Computed values

Hf₂Ni₃CuGa₂ (space group P3m1, no. 156), [0001] axis strained uniaxially by +1.5% by DFT-r2SCAN => lattice constant a 4.056 Å, lattice constant c 8.076 Å, density 10.62 g/cm³, mean distance to the nearest neighbour 2.491 Å, shortest distance from Ni to its first shell of neighbours 2.402 Å, longest distance from Ni to its first shell of neighbours 2.756 Å
In5Al3P4Sb4 (space group R3m) by DFT-r2SCAN => lattice constant a 4.299 Å, lattice constant c 84.43 Å, density 4.668 g/cm³, mean distance to the nearest neighbour 2.559 Å, shortest distance from In to its first shell of neighbours 2.545 Å, longest distance from In to its first shell of neighbours 2.833 Å
BaCaMnCoO₅ (space group I4/mmm, no. 139), [001] axis strained uniaxially by +1% by DFT-r2SCAN => lattice constant a 5.476 Å, lattice constant c 14.92 Å, density 5.511 g/cm³, mean distance to the nearest neighbour 2.070 Å, shortest distance from O to its first shell of neighbours 1.911 Å, longest distance from O to its first shell of neighbours 1.997 Å
LaFeCN (space group P4/nmm, no. 129) by DFT-r2SCAN => lattice constant a 3.616 Å, lattice constant c 7.453 Å, density 7.525 g/cm³, mean distance to the nearest neighbour 1.887 Å, shortest distance from Fe to its first shell of neighbours 2.061 Å, longest distance from Fe to its first shell of neighbours 2.061 Å
BiSb₃S₃ (space group R3̄m, no. 166), biaxially strained by -2% in the (0001) plane by r2SCAN+D3(BJ) => lattice constant a 3.981 Å, lattice constant c 82.01 Å, density 5.935 g/cm³, mean distance to the nearest neighbour 2.761 Å, shortest distance from S to its first shell of neighbours 2.686 Å, longest distance from S to its first shell of neighbours 2.973 Å
ZnGa2SSe3 (space group P1) by DFT-HSE06 => lattice constant a 5.525 Å, lattice constant b 5.547 Å, lattice constant c 6.651 Å, density 4.752 g/cm³, mean distance to the nearest neighbour 2.359 Å
Al₄N₂AsP (space group P3m1, no. 156), under 10 GPa pressure by DFT-r2SCAN => lattice constant a 3.063 Å, lattice constant c 13.37 Å, density 3.695 g/cm³, mean distance to the nearest neighbour 2.058 Å, mean distance from the P site to its 10 nearest neighbours 2.762 Å
Nb₂Fe₃Co (space group P6₃/mmc, no. 194) by DFT-PBEsol => lattice constant a 4.683 Å, lattice constant c 7.811 Å, density 9.230 g/cm³, mean distance to the nearest neighbour 2.467 Å
SnAu₂SbBi₂ (space group Cm, no. 8), under 4 GPa pressure by DFT-PBEsol => lattice constant a 8.180 Å, lattice constant b 4.799 Å, lattice constant c 8.316 Å, density 11.40 g/cm³, mean distance to the nearest neighbour 2.856 Å, shortest distance from Sn to its first shell of neighbours 2.817 Å
cubic Laves phase YCo2 (space group Fd-3m), -0.8% biaxial strain in the (111) plane by DFT-PBEsol => lattice constant a 7.026 Å, density 7.922 g/cm³, mean distance to the nearest neighbour 2.618 Å, shortest distance from Co to its first shell of neighbours 2.470 Å, longest distance from Co to its first shell of neighbours 2.498 Å, strain normal to the (111) plane 0.876 % [experiment: unstrained YCo2 (Laves phase, Fd-3m): a = 7.216 Å (X-ray powder diffraction)]
Zr₄MoN₄ (space group I4/m, no. 87), biaxially strained by -1.5% in the (001) plane by DFT-r2SCAN => lattice constant a 6.965 Å, lattice constant c 4.616 Å, density 7.665 g/cm³, mean distance to the nearest neighbour 2.198 Å, shortest distance from Zr to its first shell of neighbours 2.197 Å, longest distance from Zr to its first shell of neighbours 2.308 Å
Sr₄N₂BrI (space group R3̄m, no. 166) by DFT-r2SCAN => lattice constant a 3.980 Å, lattice constant c 45.26 Å, density 4.697 g/cm³, mean distance to the nearest neighbour 2.829 Å
Si5Ge6C (space group P3m1), -0.75% uniaxial strain along [0001] by DFT-r2SCAN => lattice constant a 3.834 Å, lattice constant c 18.64 Å, density 4.116 g/cm³, mean distance to the nearest neighbour 2.289 Å, shortest distance from C to its first shell of neighbours 1.999 Å, longest distance from C to its first shell of neighbours 1.999 Å
ScIrCoGe (space group F4̄3m, no. 216), under 15 GPa pressure by DFT-r2SCAN => lattice constant a 5.989 Å, density 11.40 g/cm³, mean distance to the nearest neighbour 2.593 Å, shortest distance from Ge to its first shell of neighbours 2.593 Å, longest distance from Ge to its first shell of neighbours 2.593 Å, change in volume -6.990 %
Sc2BC2 (space group I4/mmm), -0.75% biaxial strain in the (001) plane by DFT-PBEsol => lattice constant a 3.277 Å, lattice constant c 10.62 Å, density 3.632 g/cm³, mean distance to the nearest neighbour 1.779 Å, shortest distance from C to its first shell of neighbours 1.484 Å, longest distance from C to its first shell of neighbours 1.484 Å [experiment: unstrained Sc2BC2 (I4/mmm): a = 3.326, c = 10.674 Å (diffraction)]
C₁₄H₁₂O₈S₄ (space group P1̄, no. 2), [100] axis strained uniaxially by +3.6% by r2SCAN+D3(BJ) => lattice constant a 7.105 Å, lattice constant b 7.666 Å, lattice constant c 8.345 Å, density 1.708 g/cm³, mean distance to the nearest neighbour 1.249 Å, shortest distance from H to its first shell of neighbours 1.086 Å [experiment: C14H12O8S4 (P-1): a = 6.867, b = 7.878, c = 8.434 Å (single crystal, 100 K, single-crystal X-ray diffraction, on the paper's own axes)]